DFT results

orthorhombic FeCoNi in Imm2, #44, (010) facet, 8.8 Å thick film by DFT-PBEsol -> near-Fermi-level density of states (DOS, window half-width ≈ 0.2 eV) 1.175 states/eV per atom, spin polarization around the Fermi energy -68.47 %, maximum spin magnetic moment on a single atom 2.805 μ_B
body-centered cubic K, (111) facet, 13.6 Å thick film by RPBE -> electron work function 2.13 eV [experiment: K (Im-3m): work function = 2.29 eV (polycrystal, photoelectric effect)]
monoclinic K₂WO₄ in C2/m, #12, neutral Vac_K center (site 2 of 2), 28-atom simulation cell by DFT (r2SCAN) -> average outward relaxation of the first-neighbor shell around the defect 0.085 Å, largest displacement magnitude among host-lattice atoms 0.265 Å
orthorhombic MoWSi₄ in Cmmm, #65, (100) facet, 6.8 Å thick film by DFT-PBEsol -> nearest-neighbor distance averaged over all atoms 2.544 Å, slab thickness between the outermost nuclei 4.552 Å, minimum distance between any two atoms 2.509 Å
orthorhombic Si₄CGe₃ in Amm2, #38, neutral Vac_Si center (next to 2 C), 32-atom simulation cell by DFT-PBEsol -> largest displacement magnitude among host-lattice atoms 0.627 Å
trigonal InGa₅PAs₅ in P3m1, #156, S_As center (site 4 of 5), 1/15 substitution by PBE+D3(BJ) (remark: doubtful: it includes the strain energy of another functional's geometry) -> energy of substitution -0.08 eV
SiGe5N8 in Pm, neutral Si-on-Ge antisite (site 5 of 5), 28-atom cell, from the pure elements by PET-MAD-S 1.6+D3(BJ) (machine-learned potential) -> formation energy -2.48 eV
hexagonal Na₂CuTiS₄ in P-6m2, #187, vanadium incorporated on the Ti sublattice, 1/4 substitution by AM05 (remark: doubtful: it includes the strain energy of another functional's geometry) -> energy of substitution 1.07 eV
tetragonal HfZr₃Si₄S₄ in I4mm, #107, N_S center (next to 5 Zr), 1/8 substitution by PET-OMat-S (machine-learned potential) -> energy of substitution 1.82 eV
Bi2Sb2Se3Te3, neutral Se vacancy (next to 3 Bi and 3 Sb) in a sheet, 20-atom cell by DFT-PBE -> calculated largest eigenvalue gap in the neighborhood of the Fermi level 0.519 eV, calculated energy gap between occupied and unoccupied states 0.519 eV
FeSb3 in Im-3, Cu substituting for Fe, 1 in 8 by DFT-PBEsol -> maximum spin magnetic moment on a single atom 0.874 μ_B
hexagonal ThCu₂H₂ in P6/mmm, #191, neutral Vac_H center, 30-atom simulation cell by r2SCAN+SOC -> near-Fermi-level density of states (DOS, window half-width ≈ 0.4 eV) 0.455 states/eV per atom
orthorhombic PtSi in Pnma by PET-OMAD-S (machine-learned potential) -> average volume per atom 14.9 Å³ per atom [experiment: volume = 14.95 Å³/atom (diffraction)]
monoclinic Ti₂SiGe in C2/m, #12 by DFT-PBE -> near-Fermi-level density of states (DOS, window half-width ≈ 0.4 eV) 0.650 states/eV per atom
In in Im-3m, (111) surface, 6.6 Å film by DFT-PBEsol (remark: doubtful: it includes the strain energy of another functional's geometry) -> surface energy σ 0.47 J/m2 [experiment: In (phase not stated): mean surface energy = 0.674 J/m² (high temperature, printed temperature unit doubtful)]
Y3Sc2GaN6 in P3m1, neutral Sc-on-Y antisite (site 3 of 3), 36-atom cell, from the pure elements by DFT (LDA) (remark: doubtful: it includes the strain energy of another functional's geometry) -> formation energy -0.28 eV
cubic Al in Fm-3m, #225, (001) facet, 6.0 Å thick film by MACE-MPA-0 (machine-learned potential) -> surface energy σ 0.97 J/m2 [experiment: Al (Fm-3m): mean surface energy = 0.98 J/m²]
trigonal InGaAlAs₃ in P3m1, #156, (11-20) facet, 4.1 Å thick film by PET-OMat-S (machine-learned potential) -> surface energy σ 0.43 J/m2
triclinic BiSb₃SeTe₅ in P1, #1 by DFT-PBEsol -> lattice parameter along the a axis 4.249 Å, cell length b 7.379 Å, c 10.25 Å
NaAgBi2O6 in R3 by DFT (r2SCAN) -> calculated band-gap energy 0.00 eV
trigonal ZrSSe in P3m1, #156, freestanding sheet, 3 monolayers by HSE06@PBE (remark: doubtful) -> conduction band minimum below the vacuum level 4.92 eV
AlAs, thin (110)-oriented layer, thickness of about 8 Å, with substitution of the outermost As by P by BLYP -> ionization potential 5.31 eV
rhombohedral ScZnAlO₄ in R3m, #160 by DFT (r2SCAN) -> K0 192 GPa
orthorhombic Mg₂ZrO₄ in Imma, #74, Ti_Zr center, 1/4 substitution by DFT-PBEsol -> energy of substitution 0.67 eV